Task: estimate the HSE06 result for the (110) surface of Na4InBr5 in I4/m (13.5 Å film).
Answer: ionization energy 4.89 eV

Q: What does HSE06 give for Ti4Fe5Ga in P4/mmm?
A: The DOS near EF (about ±0.2 eV) is 0.198 states/eV per atom.

Q: What does HSE06 give for a (101) surface slab of Mn2Co4Ga2C (about 8 Å thick (on the ordered crystal's own axes), with Ni for the outermost Co) (remark: doubtful)?
A: The vacuum work function is 4.79 eV.

Task: estimate the r2SCAN+rVV10 result for a sheet of MnS2 in R-3m (4 layers).
Answer: largest local spin magnetic moment μ_spin 3.107 μ_B and M_orb for the most magnetic atomic species 0.003 μ_B

Q: What does vdW-DF2 give for a neutral Y-site vacancy (site 3 of 3) in Y8S7 in I4/mmm (30-atom cell, S-rich)?
A: The formation energy E_f is -3.07 eV.

Task: estimate the PBEsol result for a (100)-oriented Z-phase TaCrN surface in P4/nmm (4.5 Å film) (remark: doubtful).
Answer: vacuum work function 4.27 eV

Q: What does PBEsol give for Sr2Ag3InGa4 in P-4m2?
A: The DOS near EF (about ±0.4 eV) is 0.458 states/eV per atom.

Q: What does HSE06 give for a Cr-for-Ti substitution in C15 TiCo2 (1 in 8)?
A: The substitution energy E_sub is -11.21 eV.

Q: What does r2SCAN give for Zn25Cd2 in Cm (far pair) (remark: doubtful: the cells may differ in a second way, such as a distortion that only some of them made, so their differences needn't come from the stated change)?
A: The DOS near EF (about ±0.4 eV) is 0.205 states/eV per atom and the defect pairing energy (negative when pairing is favourable) is -0.050 eV.

Q: What does PBEsol give for ScMnSi in P4/nmm?
A: The volume is 15.5 A^3/atom.

Q: What does HSEsol give for a (001)-oriented orthorhombic calcium titanium oxide surface (10.7 Å film)?
A: The ionization energy is 7.22 eV.

Task: estimate the PET-MAD-S 1.6+D3(BJ) (machine-learned potential) result for MgCuP in P63mc.
Answer: C44 50.01 GPa, Hill-averaged Poisson ratio 0.302, longitudinal sound velocity vl (polycrystalline) 5.849 km/s, polycrystalline transverse sound velocity 3.114 km/s and Debye temperature from elastic constants 426.2 K

Q: What does HISS give for a (100) surface slab of Rh3Sn4 (about 12 Å thick, with Ni for the outermost Rh)?
A: The DOS near EF (about ±0.2 eV) is 0.384 states/eV per atom.

Q: What does r2SCAN give for Au substituting for Cu (site 1 of 2) in Co11Cu3 in P-6m2 (16.7% Au)?
A: The lattice parameter along the a axis is 2.505 angstrom, the c is 28.82 angstrom, the average distance from the impurity site to the 12 nearest atoms is 2.663 angstrom and the ΔV/V (per-atom volumes) is 2.882 %.

Q: What does r2SCAN give for Sr2MnCu3Ge4 in C222?
A: The lattice parameter along the a axis is 5.998 angstrom, the lattice parameter b is 6.012 angstrom and the c is 10.45 angstrom.

Task: estimate the PBEsol result for Cr2AgS4 in C2/m.
Answer: formation energy -0.54 eV atom⁻¹

Q: What does BEEF-vdW give for a (11-20)-oriented CoNi surface in P-6m2 (7.3 Å film)?
A: The vacuum work function is 4.64 eV.

Q: What does HSE06 give for the (100) surface of Pb5SSe2Te2 in I4mm (9.3 Å film)?
A: The calculated smallest direct gap is 1.206 eV.

Task: estimate the r2SCAN result for NiPt7Al4 in Pm.
Answer: volume 14.2 A^3/atom

Q: What does MACE-MPA-0 (machine-learned potential) give for Cu substituting for Ni (9-fold site) in Hf2TiPt2Ni2As4 in Pm (1 in 6)?
A: The substitution energy E_sub is 0.83 eV.

Q: What does HSE06 give for a (001)-oriented TaNb2Ge6 surface in C222 (13.5 Å film) (remark: doubtful: it includes the strain energy of another functional's geometry)?
A: The specific surface energy is 2.01 J m⁻².

Task: estimate the LDA result for Lu6IrTe2 in P-62m (remark: doubtful: it includes the strain energy of another functional's geometry).
Answer: formation energy -0.84 eV atom⁻¹

Task: estimate the r2SCAN+rVV10 result for a nanosheet of MgAu2F8 in C2/m (1 layer).
Answer: calculated smallest direct gap 2.465 eV

Task: estimate the MACE-MPA-0 (machine-learned potential) result for a (110)-oriented Ag3TeSe4 surface in Pmn21 (11.0 Å film).
Answer: specific surface energy 0.10 J m⁻²

Q: What does PBEsol give for a (10-10)-oriented Ba2MgAu6Si surface in R-3m (7.8 Å film)?
A: The specific surface energy is 0.72 J m⁻².

Task: estimate the r2SCAN result for a neutral Hg-site vacancy in EuHg in Pm-3m (32-atom cell) (remark: doubtful).
Answer: DOS near EF (about ±0.4 eV) 2.290 states/eV per atom

Task: estimate the MVS result for Ca3Zn8In3 in C2/m.
Answer: DOS near EF (about ±0.4 eV) 0.352 states/eV per atom

Task: estimate the HISS result for the (100) surface of Ga2AlN2P in Imm2 (10.2 Å film).
Answer: calculated electronic band gap 3.17 eV

Q: What does r2SCAN+D3(BJ) give for a neutral H interstitial defect in lutetium sesquitelluride (Lu2Te3) in Fddd (40-atom cell)?
A: The calculated largest energy gap near the Fermi level is 1.003 eV and the calculated energy of the lowest unoccupied state relative to the highest occupied state is 0.000 eV.

Task: estimate the r2SCAN result for a Cd-for-Si substitution in zinc metasilicate ilmenite (1 in 14).
Answer: lattice parameter along the a axis 4.800 angstrom, c 13.78 angstrom, average distance from the impurity site to the 6 nearest atoms 2.114 angstrom and ΔV/V (per-atom volumes) 2.260 %

Task: estimate the HSE06 result for gamma′-trinickel aluminide in Pm-3m.
Answer: DOS near EF (about ±0.4 eV) 0.230 states/eV per atom, spin polarization ratio near the Fermi energy 0.71 % and largest local spin magnetic moment μ_spin 0.515 μ_B
Measurements on it find an ordered moment of 0.075 μB (cubic Cu3Au type (L1_2), for Ni, magnetisation).

Q: What does HSE06 give for a neutral O interstitial defect in LaCo2SiP in I4mm (25-atom cell)?
A: The DOS near EF (about ±0.4 eV) is 0.305 states/eV per atom, the spin polarization ratio near the Fermi energy is -4.07 %, the cell spin magnetic moment is 10.33 μ_B and the largest local spin magnetic moment μ_spin is 1.444 μ_B.